Computed values

| crystal | symmetry | system | method | volume [Å3/atom] | measured |
|---|---|---|---|---|---|
| intermetallic IrPd | Pmmm, No. 47 | m/n superlattice, m = 3, n = 3 | PET-OMAD-S (machine-learned potential) | 14.2 | - |
| lanthanum yttrium chloride LaYCl$_6$ | P$\bar{6}$, No. 174 | - | MACE-MPA-0 (machine-learned potential) | 26.0 | - |
| Li2TaNbO6 | R3 | - | PBE | 10.8 | - |
| cadmium mercury selenide CdHgSe$_2$ | P3m1, No. 156 | m/n superlattice, m = 4, n = 4 | PBEsol | 28.6 | - |
| intermetallic TiTaW | Imma, No. 74 | - | EAM (force field) | 18.1 | - |
| In₂GaAlAs₂P₂ | Pmm2 | 3 + 3 superlattice | LDA | 23.5 | - |
| zirconium hafnium tantalum germanide Zr$_2$HfTaGe$_4$ | Pmmm, No. 47 | m/n superlattice, m = 2, n = 2 | PBE | 18.7 | - |
| face-centered cubic elemental lead | - | - | PET-OMat-S (machine-learned potential) | 32.5 | volume 30.33 Å³/atom (diffraction) |
| NbTaCN | P$\bar{6}$m2, No. 187 | m/n superlattice, m = 2, n = 2 | PET-MAD-S 1.6 (machine-learned potential) | 11.2 | - |
| PbSiSn$_2$ | R3m, No. 160 | - | PBEsol | 32.1 | - |
| Li2SrTaNbO7 | I4mm | 1 + 1 superlattice | PBEsol | 11.7 | - |
| Zn$_2$STe | P$\bar{4}$m2, No. 115 | - | Stillinger-Weber (force field) | 24.2 | - |
| magnesium zinc cadmium telluride MgZnCd$_2$Te$_4$ | P$\bar{4}$m2, No. 115 | m/n superlattice, m = 1, n = 1 | PET-MAD-S 1.6 (machine-learned potential) | 33.0 | - |
| Pt$_2$La$_2$SiGe | Imm2, No. 44 | m/n superlattice, m = 1, n = 1 | r²SCAN | 22.6 | - |
| Zn2SSe | P-4m2 | - | PET-OMat-S (machine-learned potential) | 21.9 | - |
| Ag4TiS4 | I-42m | - | PET-MAD-S 1.6 (machine-learned potential) | 22.1 | - |
| NbTaCS | Imm2, No. 44 | - | r²SCAN | 13.4 | - |
| magnesium zinc cadmium telluride Mg$_2$ZnCdTe$_4$ | P$\bar{4}$m2, No. 115 | m/n superlattice, m = 1, n = 1 | PBEsol | 32.2 | - |
| NaAgCl2 | P4/mmm | 1 + 1 superlattice | PBEsol | 20.8 | - |
| Sn$_2$SSe | R$\bar{3}$m, No. 166 | - | PBEsol | 25.0 | - |
| MoWSe$_2$S$_2$ | P3m1, No. 156 | m/n superlattice, m = 4, n = 4 | GFN1-xTB (tight binding) | 18.2 | - |
| TiCrCo2Sb2 | R3m | - | SevenNet-l3i5 (machine-learned potential) | 16.8 | - |
| calcium dichloride | Fm$\bar{3}$m, No. 225 | - | PBEsol | 24.3 | CaCl2 (Pnnm): volume 28.09 Å³/atom (diffraction) |
| La$_2$Y$_2$SbBi$_3$ | P4/mmm, No. 123 | m/n superlattice, m = 1, n = 1 | PBE | 33.8 | - |